Q: What does r2SCAN meta-GGA give for CeO₅Pu in C2/c?
A: The site moments (Pu) is 1.79 μB.

Task: estimate the r2SCAN meta-GGA result for VCrMnGa in F-43m.
Answer: site moments (V) -1.58 μB, site moments (Cr) 2.21 μB, site moments (Mn) 2.56 μB and site moments (Ga) -0.05 μB

Task: estimate the r²SCAN+rVV10 result for K₆P₄Tc in P6₃mc.
Answer: site moments (Tc) 0.47 μB

Task: estimate the r2SCAN meta-GGA result for Cr₃Mn₃Se₈ in R3̄m.
Answer: site moments (Cr) 3.06 μB

Task: estimate the r2SCAN meta-GGA result for K2Ag2US4 in C2/m.
Answer: site moments (U) 1.96 μB

Task: estimate the r2SCAN meta-GGA result for SrBiPtO6 in P312.
Answer: site moments (Pt) 0.30 μB and site moments (O) 0.09 μB

Measurements on CeCuGe (P63/mmc) find an ordered moment of 1.11 μB (for Ce, 1.5 K, neutron powder diffraction).
Q: What does r2SCAN meta-GGA give for CeCuGe in P6₃/mmc?
A: The site moments (Ce) is 0.97 μB.

Q: What does r2SCAN meta-GGA give for CoFeTi4S8 in P-1?
A: The site moments (Co) is 1.89 μB and the site moments (Fe) is 3.02 μB.

Task: estimate the r2SCAN meta-GGA result for Tl3MnCr2S6 in C2/m.
Answer: site moments (Mn) 3.83 μB and site moments (Cr) 2.83 μB

Q: What does r²SCAN+rVV10 give for CoC₆O₂N₆H₈ in C2/m?
A: The site moments (Co) is 2.59 μB.

Task: estimate the r²SCAN+rVV10 result for Tl3GdBr6 in C2.
Answer: site moments (Gd) 6.97 μB

Task: estimate the r²SCAN+rVV10 result for Cl₄CsLiPu in P2₁/m.
Answer: site moments (Pu) 5.38 μB

Task: estimate the r²SCAN+rVV10 result for C16H14Br2CuN2O4 in C2/c.
Answer: site moments (N) 0.04 μB and site moments (Cu) 0.62 μB

Task: estimate the r²SCAN+U result for AgBr₆NpRb in P3̄1c.
Answer: site moments (Np) 3.00 μB

Task: estimate the r²SCAN+U result for MnO₆Se₂ in P2₁/c.
Answer: site moments (Mn) 2.62 μB

Q: What does r2SCAN meta-GGA give for Fe₉Mg₂Zr in R3̄m?
A: The site moments (Mg) is -0.17 μB and the site moments (Zr) is -0.61 μB.

Q: What does r²SCAN+rVV10 give for TlNp2Br6 in C2/m?
A: The site moments (Np) is 3.99 μB.

In experiments on Co2Ge2U (I4/mmm), the ordered moment is 1.5 μB (polycrystal, for U, 13 K, neutron diffraction).
Q: What does r2SCAN meta-GGA give for Co₂Ge₂U in I4/mmm?
A: The site moments (U) is 2.30 μB and the site moments (Co) is -1.22 μB.

Task: estimate the r2SCAN meta-GGA result for Fe₃Mo in Pm3̄n.
Answer: site moments (Mo) -0.92 μB and site moments (Fe) 2.42 μB

Q: What does r2SCAN meta-GGA give for NiPd4Pt4 in I4/mmm?
A: The site moments (Ni) is 1.14 μB, the site moments (Pd) is 0.37 μB and the site moments (Pt) is 0.47 μB.

Q: What does r²SCAN+U+rVV10 give for TlCuMnCl6 in C2?
A: The site moments (Cu) is 0.59 μB and the site moments (Mn) is 3.80 μB.

Task: estimate the r²SCAN+rVV10 result for CsAgUSe3 in Cmcm.
Answer: site moments (U) 2.00 μB

Q: What does r2SCAN meta-GGA give for CoFeSi₂Sr in I4̄m2?
A: The site moments (Fe) is 1.41 μB and the site moments (Co) is -0.75 μB.

Q: What does r²SCAN+U give for Ca5FeSi6O18 in P-1?
A: The site moments (Fe) is 3.51 μB.